Q: What does r2SCAN+U give for Ba4FeO5 [Immm]?
A: The V/N is 19.1 Å3/atom.

Task: estimate the r2SCAN+U result for NiMn2ReO6 [R3].
Answer: V/N 11.0 Å3/atom

Q: What does DFT-r2SCAN give for FeCo3 [P6_3/mmc]?
A: The V/N is 11.0 Å3/atom.

Q: What does DFT-r2SCAN give for Tl5BiO4 [P1]?
A: The V/N is 25.1 Å3/atom.

Task: estimate the r2SCAN+rVV10 result for cuprous bromide [P-3m1].
Answer: V/N 21.7 Å3/atom
In experiments on CuBr (F-43m), the volume is 23.09 Å³/atom (diffraction).

Task: estimate the rev-vdW-DF2 result for silver tetrachloroaurate [P4/mbm].
Answer: V/N 23.9 Å3/atom
When AgAuCl4 (C2/c) is measured, the volume is 24.88 Å³/atom (diffraction).

Q: What does DFT-r2SCAN give for FeNiSi [Pnma] (no spin)?
A: The V/N is 10.5 Å3/atom.

Q: What does DFT-r2SCAN give for iron(III) oxide-hydroxide [P1]?
A: The V/N is 9.1 Å3/atom.
In experiments on FeO(OH) (Cmc21), the volume is 9.32 Å³/atom (diffraction).

Q: What does DFT-r2SCAN give for KZnSb [P-6m2]?
A: The V/N is 31.5 Å3/atom.
In the lab, KZnSb (P63/mmc) shows a volume of 31.24 Å³/atom (diffraction).

Task: estimate the DFT-r2SCAN result for titania [Pmmn].
Answer: V/N 11.4 Å3/atom
Experimentally, TiO2 (P42/mnm) has a volume of 10.39 Å³/atom (300 K, diffraction).

Q: What does DFT-PBE give for NiAs-type titanium monoarsenide?
A: The V/N is 17.8 Å3/atom.

Task: estimate the DFT-r2SCAN result for Ca2YCuS4 [Amm2].
Answer: V/N 21.4 Å3/atom

Q: What does DFT-r2SCAN give for lanthanum oxide bromide [P4/nmm]?
A: The V/N is 21.8 Å3/atom.
Measurements on it find a volume of 21.31 Å³/atom (diffraction).

Task: estimate the DFT-r2SCAN result for tricalcium uranate [R3].
Answer: V/N 14.7 Å3/atom
In the lab, Ca3UO6 (P21) shows a volume of 14.16 Å³/atom (diffraction).

Task: estimate the DFT-r2SCAN result for Na2ReN3 [Cmc2_1].
Answer: V/N 15.9 Å3/atom

Task: estimate the DFT-r2SCAN result for ThIn [Pbcm].
Answer: V/N 29.5 Å3/atom
In the lab, it shows a volume of 29.22 Å³/atom (diffraction).

Q: What does DFT-r2SCAN give for Li7VO4F4 [F-43m]?
A: The V/N is 10.2 Å3/atom.

Task: estimate the r2SCAN+rVV10 result for β-strontium dibromide.
Answer: V/N 33.1 Å3/atom
Experimentally, SrBr2 (P4/n) has a volume of 32.08 Å³/atom (diffraction).

Task: estimate the r2SCAN+U result for romanechite-type Na2Mn5O10.
Answer: V/N 11.3 Å3/atom

Q: What does DFT-HSE06 give for Ca2BeWO6 [I4/m]?
A: The V/N is 10.4 Å3/atom.

Task: estimate the DFT-r2SCAN result for RbVF6 [R-3] (without spin polarization).
Answer: V/N 23.5 Å3/atom

Q: What does DFT-PBE give for ScCrCoB6 [Pmma]?
A: The V/N is 8.3 Å3/atom.

Task: estimate the r2SCAN+U result for K2LiMnF6 [I4/mmm].
Answer: V/N 12.8 Å3/atom

Q: What does DFT-r2SCAN give for Ti2Ga3 [P4/m]?
A: The V/N is 15.5 Å3/atom.
In experiments on it, the volume is 15.84 Å³/atom (diffraction).

Task: estimate the DFT-r2SCAN result for ScZrSi2 [Pmn21].
Answer: V/N 17.8 Å3/atom

Task: estimate the DFT-r2SCAN result for TiMn2Ge2 [I4/mmm].
Answer: V/N 15.0 Å3/atom

Q: What does r2SCAN+rVV10 give for Sr2ScSbO6 [P2_1/c]?
A: The V/N is 12.9 Å3/atom.

Q: What does DFT-r2SCAN give for NaSrAs [P-62m]?
A: The V/N is 27.1 Å3/atom.
In the lab, it shows a volume of 27.04 Å³/atom (diffraction).

Task: estimate the DFT-PBE result for Sr2MoO5 [Cmcm] (without spin polarization).
Answer: V/N 16.9 Å3/atom

Task: estimate the DFT-r2SCAN result for Fe3CoB2 [Pma2].
Answer: V/N 9.0 Å3/atom

Q: What does r2SCAN+rVV10 give for CmAsTe [I4/mmm]?
A: The V/N is 25.7 Å3/atom.

Task: estimate the DFT-PBE result for Pt3Sb [I4/mmm].
Answer: V/N 17.2 Å3/atom